First-principles data

PBEsol predicts that cubic NbSrO$_3$ (-0.75% (110) biaxial strain) has an atomic volume of 13 Å3/atom. Experimentally, unstrained NbSrO3 (Pnma) has a volume of 13.07 Å³/atom (diffraction).
PET-MAD-S 1.6 (machine-learned potential) gives CuO (P42/mmc) an atomic volume of 11 Å3/atom. In experiments on CuO (C2/c), the volume is 10.13 Å³/atom (diffraction).